Simulation summary

When WReS4 (P21/m) is calculated with rev-vdW-DF2, the electronic density of states near the Fermi level (within about 0.4 eV) is 0.323 states/eV per atom. When orthorhombic Nb3CN2 (Pmmn) ((001) biaxial strain, ε = -1%) is calculated with PBE, the electronic density of states near the Fermi level (within about 0.4 eV) is 0.453 states/eV per atom, the E_strained − E_unstrained is 3.616 meV per atom and the ⟨σ∥⟩ (tension positive) is -5.508 GPa. When hexagonal LuYIr6B4 (P6/mmm) is calculated with PBE, the electronic density of states near the Fermi level (within about 0.4 eV) is 0.355 states/eV per atom. We ran PBEsol on Ba2YCu3O8 (P4/mmm) (+2% biaxial strain in the (001) plane) and found that its electronic density of states near the Fermi level (within about 0.4 eV) is 0.547 states/eV per atom, its E_strained − E_unstrained is 9.317 meV per atom and its ⟨σ∥⟩ (tension positive) is 6.285 GPa. When hexagonal LaPt2B (P6222) (+4.5% biaxial strain in (0001), no Poisson relaxation) is calculated with r²SCAN, the electronic density of states near the Fermi level (within about 0.4 eV) is 0.332 states/eV per atom. When hexagonal ErMg2 (P63/mmc) is calculated with PBEsol, the electronic density of states near the Fermi level (within about 0.4 eV) is 2.351 states/eV per atom, the near-EF spin polarization is -65.97 % and the maximum local spin moment is 2.424 μB. Experimentally, ErMg2 (P63/mmc) has an ordered moment of 7.6 μB (for Er, 3.7 K, neutron powder diffraction). When orthorhombic ordered Si1.5Ge0.5C (Cmc21) is calculated with SCAN, the electronic density of states near the Fermi level (within about 0.4 eV) is 0.193 states/eV per atom. We ran PBEsol on orthorhombic CoNi3Si8 (Pmmm) ((001) biaxial strain, ε = -1%) and found that its electronic density of states near the Fermi level (within about 0.4 eV) is 0.207 states/eV per atom.